Task: estimate the SevenNet-0 (machine-learned potential) result for MnCo2Ge (space group Fm-3m) (+1% biaxial strain in the (111) plane).
Answer: volume 11.9 Å³/atom

In the lab, C28H14Cl2N4 (P-1) shows a volume of 11.19 Å³/atom (274 K, diffraction).
Q: What does PET-MAD-S 1.6+D3(BJ) (machine-learned potential) give for C<sub>28</sub>H<sub>14</sub>Cl<sub>2</sub>N<sub>4</sub> (space group P-1) (remark: doubtful: it relaxed to a cell whose proportions differ from the given one's by over 8%)?
A: The volume is 11.1 Å³/atom.